{"formula": "beta-TeO3", "case": "+2.4% equibiaxial strain in (0001), other strain components zero", "xc": "MN12-SX", "calculated band gap [eV]": 2.90, "measured": "unstrained TeO3 (R-3c): band gap = 3.1 eV (reanalysis of a published diffuse reflectance spectrum)"}
{"formula": "Sn7C3", "sg": "Imm2, #44", "xc": "PET-OMat-S (machine-learned potential)", "remark": "doubtful: the cell is unstable against strain in DFT", "shear modulus (Hill average) [GPa]": 21.15, "Young's modulus (Hill average) [GPa]": 55.59, "Poisson's ratio (Hill average)": 0.314, "longitudinal speed of sound in a polycrystal [km/s]": 3.560, "transverse speed of sound in a polycrystal [km/s]": 1.854, "elastic Debye temperature [K]": 215.9}
{"formula": "Cu3Se2", "sg": "R32", "case": "on the lattice of Pd3Se2", "xc": "LAK", "density of states within about 0.2 eV of the Fermi level [states/eV per atom]": 1.003}
{"formula": "Pt2Rb3KH4", "sg": "P-4m2, #115", "xc": "LDA", "energy of formation [eV per atom]": -0.33}
{"formula": "LiCa2NS", "sg": "P4/mmm", "xc": "PET-MAD-S 1.6+D3(BJ) (machine-learned potential)", "lowest optical phonon at the zone centre (negative if imaginary) [cm⁻¹]": 87.87}
{"formula": "ZnRb2Se2", "sg": "Ibam, #72", "xc": "r²SCAN", "energy of formation [eV per atom]": -1.23}
{"formula": "SnCu", "sg": "R-3m", "xc": "BEEF-vdW", "density of states within about 0.2 eV of the Fermi level [states/eV per atom]": 0.385, "energy relative to the P63/mmc structure [meV/atom]": 134.7}
{"formula": "AgCu5", "sg": "R32", "xc": "PBEsol", "energy of formation [eV per atom]": 0.08}
{"formula": "K2TeSOF4", "sg": "Cm, #8", "case": "in the unit cell of Rb2TeSOF4", "xc": "DD-RSH-CAM+SOC", "calculated smallest direct gap [eV]": 5.967}
{"formula": "Hg2CdMgSe4", "sg": "I-42m, #121", "case": "uniaxial strain ε = -0.8% along [100]", "xc": "r²SCAN", "volume [Å³ per atom]": 28.5}
{"formula": "Zn2SrF6", "sg": "P-31m, #162", "xc": "LDA (VWN)", "calculated band gap [eV]": 4.43}
{"formula": "Zn2Ti", "sg": "P-3m1, #164", "xc": "r²SCAN", "density of states within about 0.2 eV of the Fermi level [states/eV per atom]": 0.558, "Drude plasma energy (mean over directions) [eV]": 3.049, "Drude plasma energy (in the basal plane) [eV]": 3.189, "Drude plasma energy (along c) [eV]": 2.746, "resistivity times mean free path, ρλ (mean over directions) [10⁻¹⁶ Ω m²]": 17.22, "resistivity times mean free path, ρλ (in the basal plane) [10⁻¹⁶ Ω m²]": 15.57}